HgZn7Se4S4 in Pm, +2% biaxial strain in the (001) plane, other dimensions held by DFT (PBEsol) => average electron effective mass 0.10 m₀
HgInO2 in R-3m by r2SCAN meta-GGA => DOS near EF (about ±0.2 eV) 0.353 states/eV per atom, Fermi velocity averaged over the Fermi surface 3.566 10⁵ m/s
Mg4ZrSnO8 in P2/m by MACE-MPA-0+D3(BJ) (machine-learned potential) => arithmetic mean of the Voigt and Reuss shear moduli 79.29 GPa, isotropic Young's modulus in the Voigt–Reuss–Hill (VRH) scheme 200.6 GPa, polycrystalline Poisson's ratio ν (Hill average) 0.265, longitudinal sound velocity vl (polycrystalline) 7.431 km/s, shear sound speed (polycrystalline) 4.202 km/s, elastic Debye temperature θD 616.5 K
chalcopyrite MgSiP2 in I-42d, +1.5% biaxial strain in the (001) plane by mBJ => average electron effective mass 0.40 m₀
Hf2N2FBr, two-dimensional crystal by r2SCAN+rVV10 (remark: doubtful) => CBM depth below vacuum 3.92 eV
MgMnTi2O6 in R3 by PBE+U => theoretical bandgap energy 2.57 eV
Ga3Sb2As in P3m1, -0.75% biaxial strain in the (0001) plane by MACE-MPA-0 (machine-learned potential) => E_strained − E_unstrained 1.087 meV per atom, average in-plane stress (tensile positive) -0.842 GPa
vacancy-ordered double perovskite Cs2PtCl6, +1% uniaxial strain along [111], other dimensions held by PET-MAD-S 1.6 (machine-learned potential) => E_strained − E_unstrained 0.200 meV per atom, uniaxial stress σ (positive in tension) 0.209 GPa
CoAu in R-3m by DFT (PBEsol) => net magnetization 0.88 Bohr magnetons per atom
NiAl in P4/mmm, on the lattice of TiAl by EAM (force field) => C44 5.97 GPa, polycrystalline Poisson's ratio ν (Hill average) 0.410, longitudinal sound velocity vl (polycrystalline) 3.707 km/s, shear sound speed (polycrystalline) 1.451 km/s, elastic Debye temperature θD 188.9 K [expt.: unstrained NiAl (Pm-3m): Poisson's ratio 0.313 (298 K)]
Pb2SnGeF8 in P4mm by r2SCAN+rVV10 (remark: doubtful) => average electron effective mass 1.12 m₀
LuTaO4 in Pmn21 by r2SCAN meta-GGA (remark: doubtful) => direction-averaged hole mass mh (harmonic mean) 2.913 m₀
tetragonal PbO by HSE06 hybrid DFT => theoretical bandgap energy 1.92 eV [expt.: band gap 1.9 eV (tetragonal, indirect)]
MgAl2HfO6 in R32 by r2SCAN meta-GGA => density 6.261 g/cc, mean NN distance 1.904 Å, cell parameter a 5.098 Å, c-axis lattice parameter 12.47 Å, average distance from the Mg site to its 12 nearest neighbors 2.578 Å
LiC6 in P6/mmm, -1.5% biaxial strain in the (0001) plane by DFT (PBEsol) => lowest ω_opt(Γ) (< 0 if imaginary) 236.0 1/cm
CrPS4 in C2/m by r2SCAN meta-GGA => highest spin magnetic moment among all atomic sites 2.761 μB [expt.: ordered moment 2.8 μB (for Cr, 3 K, neutron powder diffraction)]
CuPb3O4 in Fmm2 by rev-vdW-DF2 => E_f -1.06 eV/atom
CuIn in R-3m by WC => V/N 17.5 Å^3/atom
CrBr2 in P-1, +1% biaxial strain in the (001) plane, other dimensions held by DFT-LDA => net magnetization 0.00 Bohr magnetons per atom
Zn7S6Se in Imm2, -1.5% biaxial strain in the (001) plane, other dimensions held by r2SCAN meta-GGA => direction-averaged hole mass mh (harmonic mean) 0.449 m₀, E_strained − E_unstrained 5.127 meV per atom, average in-plane stress (tensile positive) -2.635 GPa
zinc blende GaAs in F-43m by DFT (PBE) => direction-averaged hole mass mh (harmonic mean) 0.072 m₀ [expt.: hole mass 0.45 m_e (300 K)]
Si7C4Ge3 in R3m by PET-MAD-S 1.6 (machine-learned potential) (remark: without LO-TO splitting) => highest-frequency Γ mode without LO–TO splitting 816 1/cm
In4AlN2As3 in C2 by PET-MAD-S 1.6 (machine-learned potential) => E_f -0.30 eV/atom
GaAl2B2As5 in Imm2, -2% uniaxial strain along [100] by MACE-MPA-0+D3(BJ) (machine-learned potential) => lowest ω_opt(Γ) (< 0 if imaginary) 62.62 1/cm